DFT results

Task: estimate the MS2 result for Pd2InP in Pmn21.
Answer: density of states N(E) averaged over approximately EF ± 0.2 eV 0.266 states/eV per atom

Task: estimate the SevenNet-0 (machine-learned potential) result for SrSbBr in Fmmm.
Answer: mean atomic volume 35 Å3/atom

Task: estimate the GGA-PBE result for La7Pt3 in P63mc.
Answer: theoretical density 8.386 g/cm3, average nearest-neighbor distance 2.981 Å, a-axis lattice constant 10.39 Å, length of lattice vector c 6.597 Å and average nearest-neighbor distance at the 6-coordinate Pt site 3.021 Å

Q: What does PBE+D3(BJ) give for MgB2Br8 in P-3m1?
A: The a-axis lattice constant is 6.890 Å, the length of lattice vector c is 8.096 Å, the theoretical density is 3.418 g/cm3, the average nearest-neighbor distance is 2.078 Å, the shortest Br–neighbor distance in the first coordination shell is 1.954 Å and the longest Br–neighbour distance in the first coordination sphere is 2.056 Å.

Task: estimate the GGA-PBE result for ZnZrBr6 in R-3.
Answer: electron effective mass m* 0.91 m0

Task: estimate the LAK result for In5AlAs4N2 in Pmm2 (remark: doubtful: it includes the strain energy of another functional's geometry).
Answer: heat of formation -0.2 eV/atom

Q: What does GGA-PBE give for CoAgNi2Ge4 in Pm?
A: The mean atomic volume is 15 Å3/atom.

Q: What does revPBE give for ReVS2Se2 in P-6m2 (remark: doubtful: it includes the strain energy of another functional's geometry)?
A: The heat of formation is -0.4 eV/atom.

Q: What does r2SCAN meta-GGA give for AlAs in Pa-3?
A: The bulk elastic modulus is 74 GPa.
Measurements on AlAs (F-43m) find a bulk modulus of 74 GPa (X-ray diffraction in a diamond anvil cell).

Task: estimate the PET-OMAD-S (machine-learned potential) result for SrPbTi2O6 in P4/mmm (at 3 GPa).
Answer: mean atomic volume 12 Å3/atom

Task: estimate the GGA-PBE result for CoNi3Si4 in R3 (-1.5% biaxial strain in the (0001) plane).
Answer: a-axis lattice constant 6.265 Å, length of lattice vector c 7.838 Å, theoretical density 6.495 g/cm3, average nearest-neighbor distance 2.341 Å, shortest Ni–neighbor distance in the first coordination shell 2.340 Å and longest Ni–neighbour distance in the first coordination sphere 2.794 Å

Q: What does GGA-PBEsol give for ilmenite TiFeO3?
A: The a-axis lattice constant is 5.024 Å, the length of lattice vector c is 13.88 Å, the theoretical density is 4.981 g/cm3, the average nearest-neighbor distance is 1.921 Å, the shortest Fe–neighbor distance in the first coordination shell is 2.026 Å and the longest Fe–neighbour distance in the first coordination sphere is 2.126 Å.
Experiment gives it a = 5.082, c = 14.027 Å (ilmenite) and a density of 4.788 g/cm³ (ilmenite, 298 K, X-ray diffraction).